DFT results

ordered Mg0.2Cd0.2Zn0.6Se (R3m), using the MgCdZn3S5 cell parameters
functional: r²SCAN+rVV10
calculated minimum vertical band gap: 1.946 eV

2H β-gallium(II) selenide
functional: r²SCAN
calculated minimum vertical band gap: 1.548 eV
expt.: smallest direct gap 1.97 eV (powder, diffuse reflectance)

Sr2SnO4 (strontium orthostannate) (P2_1/m), external pressure of 4 GPa
functional: GW (G₀W₀@r²SCAN)
calculated minimum vertical band gap: 4.706 eV
expt.: Sr2SnO4 (Cmce) at ambient pressure: optical gap 4.6 eV (roughly, at an unstated temperature, by optical absorption)

CsH6IrPb (P3m1)
functional: HSE06
calculated minimum vertical band gap: 3.140 eV

LuSnSbO6 (P312)
functional: HSE06
calculated minimum vertical band gap: 4.792 eV

B2PAs (Pmc21)
functional: r²SCAN
calculated minimum vertical band gap: 1.276 eV

BeS2Zn (Pmn2_1)
functional: LDA
calculated minimum vertical band gap: 2.624 eV

BCuHg2S4 (I-4)
functional: HSE06
calculated minimum vertical band gap: 1.352 eV
mh* (harmonic average over directions): 0.356 mₑ

AlInMgSe4 (I-4)
functional: r²SCAN+D3(BJ)
calculated minimum vertical band gap: 2.455 eV

In3Al2P2As3 (R3m), +1% biaxial strain in the (0001) plane
functional: B3LYP
calculated minimum vertical band gap: 1.168 eV
strain energy: 2.200 meV atom⁻¹
average in-plane stress (tensile positive): 1.325 GPa

10H-silicon carbide (P3m1), external pressure of 16 GPa
functional: GFN1-xTB (tight binding)
calculated minimum vertical band gap: 3.007 eV
expt.: SiC (3C, F-43m) at ambient pressure: smallest direct gap 6.0 eV (298 K)

Br4InKRb2 (P2/m)
functional: sX-LDA
calculated minimum vertical band gap: 3.527 eV

As2HgNa2Rb2 (R-3m), using the K2Na2HgAs2 cell parameters
functional: LAK
calculated minimum vertical band gap: 1.274 eV

Cl2Cs (I4/mmm)
functional: HSE06
calculated minimum vertical band gap: 3.432 eV

HfSn2S5Se (Cm), -1.5% uniaxial strain along [001]
functional: optB86b-vdW
calculated minimum vertical band gap: 0.750 eV

BaI4Li2 (C2/m)
functional: evGW0@r²SCAN
calculated minimum vertical band gap: 6.715 eV